Computed values

LuTaO₄ [I4̄m2] was studied in WC, where its formation energy equals -3.2 eV per atom.
Within PBEsol, ScTaGa₂As₂ [F222] is found to have a formation energy of -0.5 eV per atom.
SnO [Fm3̄m] was studied in PBE, where its formation energy equals -0.8 eV per atom. In the lab, SnO (P4/nmm) shows a formation enthalpy of -280.7 kJ/mol (298 K).
Within BLYP, B2 IrAl [Pm3̄m] is found to have a formation energy of -1.0 eV per atom. In the lab, IrAl (Pm-3m) shows a formation enthalpy of -185.5 kJ/mol (powder, direct synthesis calorimetry).
GdAu4Ge2 [P42/mmc] was studied in PBE+U, where its formation energy equals -0.3 eV per atom.
Within r2SCAN, Sr2HfSnO6 [Fm-3m] (remark: doubtful: it includes the strain energy of another functional's geometry) is found to have a formation energy of -3.1 eV per atom.
Within PBE, TlAlH4 [I-4m2] is found to have a formation energy of 0.1 eV per atom.
Cu3Au-type MnPd₃ was studied in LDA (remark: doubtful: it includes the strain energy of another functional's geometry), where its formation energy equals 0.0 eV per atom.
Within LDA, MgAl2HfO6 [R32] (remark: doubtful: it includes the strain energy of another functional's geometry) is found to have a formation energy of -3.4 eV per atom.
Pt₃Al₃BC [Amm2] was studied in PBE, where its formation energy equals 0.1 eV per atom.
PtNi₃Ge₂Si₂ [Pm] was studied in PBEsol, where its formation energy equals -0.5 eV per atom.
TiTaRu₂Si₄ [P2/m] was studied in PBE, where its formation energy equals -0.5 eV per atom.
ZrGeSi₂O₈ [Cmm2] was studied in MACE-MPA-0 (machine-learned potential), where its formation energy equals -2.6 eV per atom.
TaVN₂ [P3̄m1] was studied in PBE, where its formation energy equals -1.0 eV per atom.
Within PET-OMat-S (machine-learned potential), MoVTe₄ [P6̄m2] (remark: doubtful: it includes the strain energy of another functional's geometry) is found to have a formation energy of -0.3 eV per atom.
WVS₂Se₂ [P6̄m2] was studied in revPBE (remark: doubtful: it includes the strain energy of another functional's geometry), where its formation energy equals -0.6 eV per atom.
MoP [P6₃/mmc] (started as P63/mmc) was studied in PBEsol, where its formation energy equals -0.7 eV per atom.
Within PET-OMAD-S (machine-learned potential), YSc2AlN4 [I-4m2] is found to have a formation energy of -1.7 eV per atom.
Within PBEsol, BaPbSn₂O₆ [Amm2] is found to have a formation energy of -1.9 eV per atom.
Within PBE, Cd₂PI [R3̄m] is found to have a formation energy of -0.2 eV per atom.
Within PBE+D3(BJ), Zn4Te3S [Cc] (P1 order with 42% unlike pairs) (remark: doubtful: it includes the strain energy of another functional's geometry) is found to have a formation energy of -0.5 eV per atom.
Within revPBE, a sheet of ZnSiTe3 (remark: doubtful: it includes the strain energy of another functional's geometry) is found to have a formation energy of 0.0 eV per atom.
Within LDA, CoAg4 [P-1] is found to have a formation energy of 0.3 eV per atom.
TlSbS₃ [Pnma] was studied in r2SCAN, where its formation energy equals -0.2 eV per atom.